LiSrAs [P-6m2] | DFT-r2SCAN | average volume per atom: 23.9 Å³ per atom; vs expt.: LiSrAs (Pnma): volume = 23.13 Å³/atom (295 K, diffraction)
RuSbTe [Pnma] | DFT-r2SCAN | average volume per atom: 23.7 Å³ per atom
Zn5Al18O32 [R3m] | DFT-HSE06 | average volume per atom: 9.4 Å³ per atom
Rb2K5Li5Ba5Zn6GeF36 [Cm] | DFT-r2SCAN | average volume per atom: 13.6 Å³ per atom
Na2PtTe3 [C2/m] | r2SCAN+rVV10 | average volume per atom: 27.3 Å³ per atom
Mg11PtW12O48 [P2] | r2SCANh | average volume per atom: 10.9 Å³ per atom
Sm2BiSbO7 [C2221] | DFT-r2SCAN | average volume per atom: 14.4 Å³ per atom
La2Pt2SiAs [Imm2] | DFT-r2SCAN | average volume per atom: 22.5 Å³ per atom
Sr2Sb [I4/mmm] | r2SCAN+rVV10 | average volume per atom: 37.1 Å³ per atom; vs expt.: volume = 36.29 Å³/atom (diffraction)
ZnSn3O7 [P-1] | DFT-r2SCAN | average volume per atom: 11.8 Å³ per atom
V3Pd25In4 [Fm-3m] | DFT-r2SCAN | average volume per atom: 15.3 Å³ per atom
NaCa7W8O31F [P1] | r2SCANh | average volume per atom: 12.9 Å³ per atom
Cu2HgSiSe4 [I-42m] | DFT-r2SCAN | average volume per atom: 22.5 Å³ per atom
CoIrIn6 [Cmmm] | DFT-r2SCAN | average volume per atom: 21.5 Å³ per atom
CaLu2ZrSeS5 [P1] | r2SCAN+rVV10 | average volume per atom: 23.9 Å³ per atom
Sc3Nb3C5 [Cm] | DFT-r2SCAN | average volume per atom: 13.0 Å³ per atom
ZnInGaP4H4 [I-4] | DFT-HSE06 | average volume per atom: 17.9 Å³ per atom
CuGa15As15At [Cm] | r2SCANh | average volume per atom: 23.1 Å³ per atom
Ba8Pd8O23 [P-1] | DFT-r2SCAN | average volume per atom: 15.4 Å³ per atom
hexagonal BaFeO3 | r2SCAN+U | average volume per atom: 12.8 Å³ per atom; vs expt.: BaFeO3 (R3m): volume = 13.08 Å³/atom (293 K, diffraction)
Sr2Ca3V3O13 [P-6] | r2SCAN+U | average volume per atom: 14.4 Å³ per atom
CuInSi2As4 [I-4] | r2SCAN+rVV10 | average volume per atom: 22.0 Å³ per atom
HfPd2Hg2 [P4/nmm] | r2SCAN+rVV10 | average volume per atom: 19.1 Å³ per atom
K2Zn13Se14 [P-4m2] | r2SCAN+rVV10 | average volume per atom: 23.0 Å³ per atom